## WMoS2Se2 in P3m1
GFN1-xTB (tight binding) results
lowest zone-centre optic mode frequency (negative when imaginary): 21.65 cm^-1

## CdHgZnS3 in P3m1
PET-MAD-S 1.6 (machine-learned potential) results
bulk modulus B: 62 GPa

## Th2MnN3 in C2/m
MACE-MPA-0 (machine-learned potential) results
cell volume per atom: 14.4 Å3/atom

## ordered GaAs0.75P0.25 in P-43m
PET-OMat-S+D3(BJ) (machine-learned potential) results
remark: without LO-TO splitting
maximum zone-center phonon frequency (no LO-TO splitting): 336 cm^-1

## CuSn in P6/mmm, +1.2% (0001) biaxial strain
SevenNet-0 (machine-learned potential) results
E_strain: 1.682 meV per atom
average in-plane stress (tensile positive): 1.105 GPa

## ordered Cd0.5Zn0.5Se in P-3m1, constrained to the CdZnTe2 lattice
HSE06 hybrid DFT results
theoretical Eg^dir: 2.102 eV
experimental value: unstrained Cd0.5Zn0.5Se (alloy, F-43m): band gap = 2.1 eV (experimental value quoted from Adachi's 2009 compilation)

## Pb2Sn4SSe5 in Cm
MACE-MPA-0 (machine-learned potential) results
cell volume per atom: 28.1 Å3/atom

## CuPt-ordered InP0.5As0.5 in R3m, -2% (0001) biaxial strain
MACE-MPA-0 (machine-learned potential) results
lowest zone-centre optic mode frequency (negative when imaginary): 51.13 cm^-1

## ordered In0.5Ga0.5N in P-4m2
HSEsol results
theoretical Eg^dir: 1.369 eV
experimental value: In0.5Ga0.5N (alloy, wurtzite, P63mc): band gap = 1.75 eV (film, 295 K, optical absorption)

## ordered Bi2Se0.75S0.25 in P3m1, uniaxial strain ε = +1.6% along [0001]
PET-OMAD-S (machine-learned potential) results
cell volume per atom: 29.8 Å3/atom

## LaYHf2O7 in Imma, -1% (100) biaxial strain
DFT (PBEsol) results
cell volume per atom: 13.1 Å3/atom

## GeC, two-dimensional structure, uniaxial strain of +1.6% parallel to the shortest primitive vector
PBE+D3 results
theoretical electronic band gap: 1.99 eV

## IrCo2Al in Immm, uniaxially strained by -1.5% along [100], zero transverse strain
MACE-MPA-0 (machine-learned potential) results
E_strain: 2.477 meV per atom
σ (uniaxial, tension positive): -4.349 GPa

## ordered In0.25Ga0.75Te in P3m1, constrained to the InGa3Se4 lattice
PBE+D3(BJ) results
remark: without LO-TO splitting
maximum zone-center phonon frequency (no LO-TO splitting): 320 cm^-1

## In2Ga2SSe3 in P3m1, +2.4% (0001) biaxial strain
DFT-LDA results
cell volume per atom: 25.7 Å3/atom

## MgZnO2 in P3m1, P3m1 order with 33% unlike pairs
MACE-MPA-0 (machine-learned potential) results
cell volume per atom: 12.3 Å3/atom

## Ag3Sb in Pmm2, +1.5% biaxial strain in the (001) plane
PET-OMAD-S (machine-learned potential) results
E_strain: 1.945 meV per atom
average in-plane stress (tensile positive): 1.073 GPa

## TiMoS2Se2 in P3m1
PBE+D3(BJ) results
cell volume per atom: 19.0 Å3/atom

## BiCuSeO in P4/nmm, -3% biaxial strain in the (110) plane
DFT (PBEsol) results
cell volume per atom: 16.3 Å3/atom

## ordered WS1.25Se0.75 in Cm, Cm configuration, 45% heteroatomic pairs
PET-MAD-S 1.6+D3(BJ) (machine-learned potential) results
cell volume per atom: 19.0 Å3/atom

## BiRuO3 in R3m
SevenNet-0 (machine-learned potential) results
remark: doubtful: it relaxed to a cell whose proportions differ from the given one's by over 8%
lowest zone-centre optic mode frequency (negative when imaginary): -75.86 cm^-1

## ordered W0.5Mo0.5Al5 in P312, uniaxial strain ε = -1% along [1-100]
DFT (PBE) results
average lateral strain: 0.202 %

## W3Ti4MoSi8 in Pm
r2SCAN meta-GGA results
a-axis length: 6.045 Å
b-axis lattice constant: 3.923 Å
c: 9.677 Å
density: 7.695 g cm⁻³
mean nearest-neighbour (NN) spacing: 2.494 Å
β (conventional cell): 90.09 degrees

## ordered Hg0.5Zn0.5Te in P-4m2, uniaxially strained by -4.5% along [001], zero transverse strain
DFT (PBE) results
E_strain: 12.49 meV per atom
σ (uniaxial, tension positive): -2.565 GPa

## AuBe5-type ZrNi5 in F-43m, -1.6% (111) biaxial strain
DFT (PBE) results
cell volume per atom: 12.3 Å3/atom

## In2GeGa2Te5 in R3m
DFT-LDA results
near-Fermi-level density of states (DOS, window half-width ≈ 0.2 eV): 0.398 states/eV per atom

## rock-salt GeS in Fm-3m
DFT-LDA results
bulk modulus B: 76 GPa
experimental value: GeS (alpha-SnS type, Pnma): bulk modulus = 40.7 GPa

## Bi3Sb3Se4S2 in P3m1
r2SCAN meta-GGA results
theoretical electronic band gap: 0.00 eV

## PdHg7 in Pmm2
DFT (PBEsol) results
theoretical electronic band gap: 0.00 eV

## c-BN, +3% (111) biaxial strain
GFN1-xTB (tight binding) results
cell volume per atom: 6.2 Å3/atom
experimental value: unstrained BN (F-43m): volume = 5.91 Å³/atom (diffraction)

## Sr2ZrSnO6 in I4/m
DFT (PBEsol) results
lowest zone-centre optic mode frequency (negative when imaginary): -79.59 cm^-1
mean electronic dielectric constant ε∞: 4.367
long-wavelength refractive index n∞ averaged over polarisation directions: 2.090
signed birefringence (nε − nω): 0.033

## Si2GeO6 in C222, +2% biaxial strain in the (001) plane, other dimensions held
DFT (PBE) results
effective mass of electrons: 0.53 m_e